{"formula": "Y2MnSbO7", "sg": "Imma", "xc": "r²SCAN+U", "remark": "the magnetic order is undecided", "maximum local moment m_max [μ_B]": 3.42, "magnetisation μ0M [T]": 0.00, "min(E_non-FM) − EFM [meV per magnetic atom]": -1}
{"formula": "Rb3NiO3", "sg": "C2/m", "xc": "DFT (r2SCAN)", "net magnetic moment μ [Bohr magnetons per atom]": 0.0}
{"formula": "kesterite copper zinc germanium selenide", "xc": "HSEsol", "calculated band-gap energy [eV]": 1.2, "measured": "band gap = 1.38 eV (powder, diffuse reflectance)"}
{"formula": "AcPt2Si", "sg": "Cmcm", "xc": "DFT (r2SCAN)", "enthalpy of formation [eV per atom]": -1.2}
{"formula": "orthorhombic Ni3Sn2", "xc": "DFT (r2SCAN)", "net magnetic moment μ [Bohr magnetons per atom]": 0.0}
{"formula": "LuO(SH)", "sg": "P4/nmm", "case": "gap: HSE06", "xc": "the Bethe-Salpeter equation (on r²SCAN's bands)", "lowest singlet exciton binding energy from the Bethe–Salpeter equation [eV]": 0.338, "offset above S1 of the lowest singlet exciton that is not optically dark [meV]": 189}
{"formula": "Tl2ZnSiTe4", "sg": "I-42m", "xc": "r²SCAN+rVV10", "net magnetic moment μ [Bohr magnetons per atom]": 0.0}
{"formula": "Tb2AuCd", "sg": "P4/mmm", "xc": "DFT (r2SCAN)", "volume per atom [A^3/atom]": 25}
{"formula": "HfNbB2", "sg": "P4/mmm", "xc": "DFT (r2SCAN)", "net magnetic moment μ [Bohr magnetons per atom]": 0.0}
{"formula": "Tl5Pd2F13", "sg": "I4/mmm", "xc": "DFT (r2SCAN)", "volume per atom [A^3/atom]": 15}
{"formula": "La2Sb", "sg": "I4/mmm", "xc": "DFT (PBE)", "net magnetic moment μ [Bohr magnetons per atom]": 0.0}
{"formula": "AsTeI", "sg": "C2/m", "xc": "r²SCAN+rVV10", "volume per atom [A^3/atom]": 32}
{"formula": "RbCrI3", "sg": "P-1", "xc": "r²SCAN+U+rVV10", "volume per atom [A^3/atom]": 40, "measured": "RbCrI3 (C2): volume = 37.65 Å³/atom (diffraction)"}
{"formula": "MnCoGe", "sg": "Pnma", "xc": "DFT (PBE)", "maximum local moment m_max [μ_B]": 3.12, "magnetisation μ0M [T]": 1.12, "magnitude of the spin polarization at the Fermi level [%]": 37, "min(E_non-FM) − EFM [meV per magnetic atom]": 47, "measured": "ordered moment = 3.54 μB (for Mn, 1.2 K, neutron powder diffraction), net moment = 1.38 μB/atom"}
{"formula": "CsI3", "sg": "Pnma", "xc": "hybrid DFT (HSE06)", "calculated band-gap energy [eV]": 2.7, "measured": "band gap = 1.79 eV (single crystal)"}
{"formula": "ordered Hg0.2Zn0.8S", "sg": "I-4", "xc": "r²SCAN+rVV10", "ρ_calc [g/cm^3]": 5.06, "signed distance to the hull of all other phases (positive above) [meV per atom]": 13, "cohesive energy [eV per atom]": 3.10}
{"formula": "ordered Na0.2Li0.8F", "sg": "I4/m", "xc": "hybrid DFT (HSE06)", "volume per atom [A^3/atom]": 9}
{"formula": "Ti2O3 (titanium(III) oxide)", "sg": "Immm", "xc": "r²SCAN+U+rVV10", "maximum local moment m_max [μ_B]": 0.63, "magnetisation μ0M [T]": 0.00}
{"formula": "KCuFe2O4", "sg": "C2", "xc": "DFT (r2SCAN)", "volume per atom [A^3/atom]": 16}
{"formula": "Ca2NiN2", "sg": "I4/mmm", "xc": "DFT (r2SCAN)", "K0 [GPa]": 93}
{"formula": "Nb9B2C7", "sg": "Cmmm", "xc": "DFT (r2SCAN)", "net magnetic moment μ [Bohr magnetons per atom]": 0.0}
{"formula": "La4N2S3", "sg": "Pnnm", "xc": "DFT (r2SCAN)", "ρ_calc [g/cm^3]": 5.25, "signed distance to the hull of all other phases (positive above) [meV per atom]": -50, "cohesive energy [eV per atom]": 6.01}
{"formula": "chalcopyrite BeSiP2", "xc": "HSE06, on the structure from r²SCAN, of the electrons alone", "refractive index n (HSE06)": 2.885, "optical birefringence from the HSE06 hybrid functional": 0.013}
{"formula": "TiTaN2", "sg": "R-3m", "xc": "DFT (r2SCAN)", "K0 [GPa]": 318}